sodium hydride (P6₃/mmc) was studied in DFT-PBE, where its bulk modulus equals 19 GPa. Measurements on NaH (Fm-3m) find a bulk modulus of 19.4 GPa (powder, high-pressure X-ray diffraction).
D022 MoNi₃ was studied in DFT-PBE, where its bulk modulus equals 232 GPa.
Within DFT (r2SCAN), neptunium tetrachloride (I4₁/amd) is found to have a bulk modulus of 35 GPa.
Within DFT-PBE, ScTaC₂ (R3̄m) is found to have a bulk modulus of 233 GPa.
Within r²SCAN+rVV10, Eu₂CuAlSn₂ (P3m1) is found to have a bulk modulus of 49 GPa.
Sc2IrPt2Ge2 (Pbam) (no spin) was studied in DFT (r2SCAN), where its bulk modulus equals 174 GPa.
TlCoMn₃O₈ (R3̄m) was studied in r²SCAN+rVV10, where its bulk modulus equals 64 GPa.
Within DFT-PBE, Ti₂Nb₇V (P4mm) is found to have a bulk modulus of 152 GPa.